Computed values

In experiments on In1 P1 (zincblende, F-43m), the highest zone-centre phonon is 308.2 cm⁻¹ (4.2 K, quoted from earlier work). When In1 P1 (I4/m) is calculated with GGA-PBEsol (remark: without LO-TO splitting), the top optical phonon is 357 cm⁻¹.